Simulation summary

Crystal & Symmetry & Case & observed & Theory & Remark & Result \\
\hline
ZnLaSb & P6$_3$/mmc & - & - & DFT-r2SCAN & - & average DOS within approximately ±0.4 eV of the Fermi level 0.468 states/eV per atom \\
Ru$_6$Nb$_2$Ta$_3$Ni & P4mm & - & - & DFT-r2SCAN & - & average DOS within approximately ±0.4 eV of the Fermi level 0.856 states/eV per atom; modulus of rigidity (Hill average) 80.93 GPa; Hill-averaged Young's modulus 219.0 GPa; C11 375.0 GPa; C12 200.1 GPa; C13 198.5 GPa \\
Co2PtAl4 & R3m & R3m order with 75% unlike pairs & - & DFT-PBEsol & - & average DOS within approximately ±0.4 eV of the Fermi level 0.454 states/eV per atom; E$_{rel}$ (reference: R$\bar{3}$m ordering, 100% unlike pairs) -18.60 meV per atom \\
Ni$_7$PtPdFe$_3$ & Pmmm & - & - & v2-sregTM & - & average DOS within approximately ±0.4 eV of the Fermi level 0.841 states/eV per atom; spin polarisation in the vicinity of the Fermi level -60.63 %; maximum local spin moment 3.069 μ_B \\
In$_2$LaO$_4$ & Cmcm & - & - & DFT-HSE06 & - & average DOS within approximately ±0.4 eV of the Fermi level 0.169 states/eV per atom \\
Ga$_8$Pt$_6$Si & R$\bar{3}$ & - & - & r2SCAN+rVV10 & - & average DOS within approximately ±0.4 eV of the Fermi level 0.202 states/eV per atom \\
Co$_3$PO$_7$ & R3m & - & - & optB88-vdW & not the ground state; doubtful: the average over energy may be far from the value at the Fermi level itself, and can even change the other way & average DOS within approximately ±0.4 eV of the Fermi level 0.559 states/eV per atom \\
Ni$_3$NbGe$_2$ & P6$_3$/mmc & - & - & DFT (LDA) & - & average DOS within approximately ±0.4 eV of the Fermi level 0.658 states/eV per atom \\
ZrHfC$_2$ & P6$_3$/mmc & - & - & WC & - & average DOS within approximately ±0.4 eV of the Fermi level 0.187 states/eV per atom \\
Ir8Li3ZnGe4 & I4/mmm & - & - & DFT (LDA) & - & average DOS within approximately ±0.4 eV of the Fermi level 0.245 states/eV per atom \\
hexagonal Fe$_3$Ge & - & 90-degree spiral spin configuration & Fe3Ge (hexagonal kagome, Mn3Sn type, P63/mmc): ordered moment = 2 μB (for Fe) & DFT (LDA) & - & average DOS within approximately ±0.4 eV of the Fermi level 1.202 states/eV per atom; maximum local spin moment 1.758 μ_B; energy relative to the FM-initialized state 46.69 meV per Fe atom \\
Pd$_9$FeMn$_2$ & P$\bar{3}$m1 & - & - & DFT-PBEsol & - & average DOS within approximately ±0.4 eV of the Fermi level 0.891 states/eV per atom; spin polarisation in the vicinity of the Fermi level 2.24 %; maximum local spin moment 3.909 μ_B \\
Mn$_4$WNb & P$\bar{3}$m1 & (0001) biaxial strain, ε = +3% & - & DFT-PBEsol & doubtful: the average over energy may be far from the value at the Fermi level itself, and can even change the other way & average DOS within approximately ±0.4 eV of the Fermi level 1.448 states/eV per atom \\
PbHf$_5$Se$_8$ & C2/m & (100) biaxial strain, ε = -2% & - & r2SCAN+rVV10 & - & average DOS within approximately ±0.4 eV of the Fermi level 0.385 states/eV per atom; E$_{strain}$ 8.699 meV per atom; mean biaxial stress (tension positive) -3.149 GPa \\
VPt2Al4 & R-3m & - & - & DFT-HSE06 & not the ground state & average DOS within approximately ±0.4 eV of the Fermi level 0.302 states/eV per atom; maximum local spin moment 2.483 μ_B \\
AlLa$_2$ & Pnma & at the lattice parameters of La$_2$Pt & - & mBEEF & - & average DOS within approximately ±0.4 eV of the Fermi level 0.880 states/eV per atom \\